Hf2ZrS2Se4 [P3m1, No. 156] was studied in r2SCAN+D3(BJ), where its a-axis lattice constant equals 3.723 Å, its c-axis length equals 18.27 Å, its density equals 6.273 g/cm³ and its mean distance to the closest neighbouring atom equals 2.618 Å.
Within r2SCAN, thortveitite (Sc2Si2O7) [C2/m, No. 12] (+3% biaxial strain in the (100) plane) is found to have an a-axis lattice constant of 6.386 Å, a lattice parameter b of 8.754 Å, a c-axis length of 4.829 Å, a density of 3.271 g/cm³, a mean distance to the closest neighbouring atom of 1.721 Å and a min. O–1NN distance of 1.612 Å. Experimentally, Sc2Si2O7 (C2/m) has a = 6.503, b = 8.498, c = 4.682 Å (structure refinement, on the paper's own axes). Experimentally, unstrained Sc2Si2O7 (thortveitite, C2/m) has a density of 3.3 g/cm³.